Simulation summary

Sn2GeOsS4 in P1, no. 1 by r²SCAN -> mean atomic volume 21.3 Å³/atom
Ba3Pd2S in P63/mmc by r²SCAN -> mean atomic volume 33.7 Å³/atom
Ti4La2O11 in P21, no. 4 by r²SCAN -> mean atomic volume 11.5 Å³/atom
Te7S2 in P-3m1, no. 164 by r²SCAN+rVV10 -> mean atomic volume 30.2 Å³/atom
In2CuPr3K2SeS6 in P3m1, no. 156 by r²SCAN+rVV10 -> mean atomic volume 26.9 Å³/atom
Ti2NS2 in P-3m1 by vdW-DF-cx -> mean atomic volume 14.4 Å³/atom
CdHg2Cs2Se3S in C2/m, no. 12 by r²SCAN -> mean atomic volume 32.5 Å³/atom
Si2CN4 in Aea2, no. 41 by r²SCAN -> mean atomic volume 13.2 Å³/atom
half-Heusler SnPtMn in F-43m, no. 216 by r²SCAN -> mean atomic volume 19.9 Å³/atom [measured: volume = 20.47 Å³/atom (diffraction)]
WZnN2 in P63/mmc, no. 194 by HSE -> mean atomic volume 11.4 Å³/atom
SrBa4O4 in I4mm, no. 107 by r²SCAN -> mean atomic volume 23.3 Å³/atom
Cr2Co4Ga7 in R-3m by r²SCAN -> mean atomic volume 13.1 Å³/atom
AlMo2Si3 in P3112, no. 151 by r²SCAN -> mean atomic volume 13.7 Å³/atom
CeBaO3 in R-3, no. 148 by r²SCAN -> mean atomic volume 18.5 Å³/atom [measured: CeBaO3 (Pnma): volume = 17.01 Å³/atom (diffraction)]
MgO2 in I4/mcm, no. 140 by r²SCAN -> mean atomic volume 8.6 Å³/atom
NdLuSc2O6 in Ibca by r²SCAN -> mean atomic volume 13.7 Å³/atom